formula & symmetry & system & theory & remark & result & observed \\
\hline
trigonal BiCl6MgRb & P312 & external pressure of 1.5 GPa & HSE06 & - & calculated energy band gap 5.0 eV & - \\
monoclinic CdCl4Ge & C2/m & - & rev-vdW-DF2 & without LO-TO splitting & top zone-centre optical mode 218 cm⁻¹ & - \\
rhombohedral Ca2CdCo3 & R-3m & magnetic configuration: parallel & HISS & - & calculated energy band gap 0.0 eV & - \\
AuPd3 & Cmmm & at 4.5 GPa & PBEsol & - & mean atomic volume 15 Å³ per atom & - \\
orthorhombic FePd2Se2 & Ibam & -2.4% strain applied along the [010] axis & EV93 & - & density of states N(E) averaged over approximately EF ± 0.2 eV 0.461 states/eV per atom; spin polarisation in the vicinity of the Fermi level -17.60 %; maximum atom-resolved spin moment 0.628 μB & - \\
C24H22N2O4 & P-1 & - & non-SCC DFTB+LJ (tight binding) & - & directional harmonic mean hole mass ⟨1/mh*⟩⁻¹ 7.144 m_e & - \\
In2B2P3Sb & R3m & - & r2SCAN & - & mean atomic volume 20 Å³ per atom & - \\
tetragonal HgS & P4_2/mnm & - & PBEsol & - & relative total energy (P3m1 phase taken as zero) 27.28 meV atom⁻¹ & - \\
hexagonal Co3Mn & P-6m2 & using the WCo3 cell parameters & PBEsol & - & magnetic moment 2.0 μ_B/atom & unstrained Co0.75Mn0.25 (alloy, Fm-3m): saturation moment per atom 0.5 μB (magnetisation) \\
orthorhombic Co6NbTi5 & Immm & - & BEEF-vdW & - & calculated energy band gap 0.0 eV & - \\
rhombohedral PtPu & R-3m & - & PBEsol+SOC & not the ground state & calculated energy band gap 0.0 eV & - \\
tetragonal Ag4CdLa5 & P4/mmm & biaxially strained by +2% in the (001) plane, cell otherwise fixed & v2-sregTM & - & density of states N(E) averaged over approximately EF ± 0.2 eV 1.220 states/eV per atom & - \\
monoclinic CrHfN6Zr4 & C2/m & - & vdW-DF-C09 & doubtful: it includes the strain energy of another functional's geometry & formation energy -1.7 eV per atom & - \\
tetragonal CoFe2Mn & P4/mmm & ε = +1.5% along [001], all other strain components zero & PBEsol & - & magnetic moment 1.9 μ_B/atom & - \\
monoclinic FLiO2Se & P2_1/m & - & r2SCAN & - & electron band mass 2.38 m_e & - \\
hexagonal CaGaPb & P6_3/mmc & - & r2SCAN & - & formation energy -0.5 eV per atom & - \\
orthorhombic LuO9Ta3 & Pnma & - & PBEsol & without LO-TO splitting & top zone-centre optical mode 894 cm⁻¹ & - \\
tetragonal In4La3Y & P4/mmm & - & OFR2 & - & density of states N(E) averaged over approximately EF ± 0.2 eV 0.536 states/eV per atom & - \\
In2Ga3Al3As8 & P3m1 & P3m1 order with 30% unlike pairs & r2SCAN & - & total energy minus that of the P3m1 configuration in which 20% of pairs are unlike 0.061 meV atom⁻¹ & - \\
hexagonal ClHOSr & P6_3mc & - & mBEEF & - & calculated direct gap Eg,dir 6.135 eV & - \\
rhombohedral F6KU & R-3 & - & HSE06 & - & formation energy -3.7 eV per atom & F6KU (C2/m): formation enthalpy -2715 kJ/mol, or -3.517 eV/atom (298.15 K, solution calorimetry) \\
Ba2UCdO6 & Fm-3m & - & CAM-B3LYP & - & mean atomic volume 16 Å³ per atom & - \\
Sc2Ga4AlInO12 & C2 & -2% uniaxial strain along [100] & HSE06 & - & calculated energy band gap 4.5 eV & - \\
hexagonal La3MnSb5 & P6_3/mcm & - & PBEsol & - & magnetic moment 0.4 μ_B/atom & - \\